DFT results

| formula | symmetry | case | theory | remark | result | measured |
|---|---|---|---|---|---|---|
| Cd2O4Sn | Pbam | +1.5% uniaxial strain along [001] | PET-MAD-S 1.6+D3(BJ) (machine-learned potential) | - | volume 12.6 Å³/atom | unstrained Cd2O4Sn (Pbam): volume 12.51 Å³/atom (diffraction) |
| CaF4Sr | P4/mmm | 1 + 1 superlattice | HSE06+BSE | - | refractive index at 589 nm with excitons 1.571 | - |
| Ag3Pt4Zn | I4/mmm | - | PBEsol | - | density of states within about 0.2 eV of the Fermi level 0.481 states/eV per atom; shear modulus (Hill average) 53.36 GPa; Young's modulus (Hill average) 146.6 GPa; elastic constant C11 238.2 GPa; elastic constant C12 185.4 GPa; elastic constant C13 168.1 GPa | - |
| NbTa6 | R-3 | - | BEEF-vdW | - | density of states within about 0.2 eV of the Fermi level 1.445 states/eV per atom | - |
| Al3Au6Nb2Ta | Cmmm | - | HSEsol | - | theoretical band gap 0.00 eV | - |
| Ba2NPSr | P4/mmm | - | PET-MAD-S 1.6+D3(BJ) (machine-learned potential) | - | shear modulus (Hill average) 31.02 GPa; Young's modulus (Hill average) 77.18 GPa; elastic constant C11 107.2 GPa; elastic constant C12 17.08 GPa; elastic constant C13 22.05 GPa; elastic constant C33 115.8 GPa | - |
| wolframite-type GaO4Ta | - | - | HSE06+BSE | - | binding energy of the lowest direct exciton 0.696 eV; energy of the lowest bright exciton 4.853 eV; refractive index at 589 nm with excitons 2.173 | - |
| Cu2O6RbSc3 | C2/m | - | LDA | doubtful: it includes the strain energy of another functional's geometry | energy of mixing from ScCuO2 and ScRbO2 in the R-3m structure 141.2 meV/atom | - |
| Ca2AgIn | P4/mmm | - | r2SCAN | - | volume 26.7 Å³/atom | - |
| beta-NNb2 | - | - | r2SCAN | - | lattice constant a 5.299 Å; lattice constant c 4.984 Å; density 8.213 g/cm³; mean distance to the nearest neighbour 2.160 Å | a = 5.267, c = 4.987 Å; NNb2 (phase not stated): density 8.08 g/cm³ |
| B4NP2As | Pmm2 | - | GFN1-xTB (tight binding) | - | volume 10.7 Å³/atom | - |
| Bi2CsF7 | Cmmm | +1.5% uniaxial strain along [001] | PBEsol | - | volume 19.7 Å³/atom | - |
| AlN4Sc2Y | Cmmm | - | PBEsol | - | bulk modulus 205 GPa | - |
| Cl2O2Sr2Zn | I4/mmm | - | BLYP | without LO-TO splitting | highest zone-center phonon frequency 443 cm-1 | - |
| Ca2F6Hg | Immm | - | r2SCAN | - | lowest optical phonon at the zone centre (negative if imaginary) 97.59 cm⁻¹; mean electronic relative permittivity 2.522; long-wavelength refractive index (mean over directions) 1.588 | - |
| Ba2O4Si | Fddd | - | DD-r2SCANH | - | theoretical smallest direct gap 7.396 eV | - |
| Hg2Mg2SSe3 | P3m1 | - | HISS | - | theoretical band gap 1.35 eV | - |
| Cu3Se3TeV | R3m | - | PBEsol | - | mean electron effective mass 1.43 m_e | - |
| Cd2Pd2Sc | C2/m | - | PBEsol | without LO-TO splitting | highest zone-center phonon frequency 223 cm-1 | - |
| GeLi2MgSSe3 | P1 | - | TPSS | - | formation energy -1.00 eV/atom | - |
| Ge3HfN2Zr4 | Fmmm | - | PBEsol | - | volume 17.1 Å³/atom | - |
| Pb2GeSi5 | P3m1 | on the lattice of Sn2GeSi5 | r2SCAN-L | - | density of states within about 0.2 eV of the Fermi level 0.142 states/eV per atom | - |
| OsTiTl2 | F-43m | - | BEEF-vdW | - | theoretical band gap 0.00 eV | - |
| AlGaN4Sc2 | P4/mmm | - | HSE06 | - | theoretical band gap 1.54 eV | - |
| Al2SSe2 | C2/m | - | rev-vdW-DF2 | - | formation energy -0.94 eV/atom | - |
| B2GaN2P | I-4m2 | at 3 GPa | M08-HX | - | theoretical band gap 4.46 eV | - |
| InY4Zn | P4/mmm | - | r2SCAN | - | formation energy -0.33 eV/atom | - |
| AlHKSb | R3m | - | PBEsol | without LO-TO splitting | highest zone-center phonon frequency 1547 cm-1 | - |
| Ag2ZnGeTe4 | I-4 | - | HSE06 | - | theoretical smallest direct gap 0.875 eV | - |
| Ga3Os | P42/mnm | -1.2% biaxial strain in the (001) plane | r2SCAN | - | theoretical band gap 0.88 eV | - |
| O8PdSrV2 | P-3 | - | r2SCAN+D3(BJ)-ATM | - | formation energy -2.19 eV/atom | - |
| AlCoNbNi | F-43m | -1% uniaxial strain along [111] | PBEsol+SOC | - | theoretical band gap 0.00 eV | - |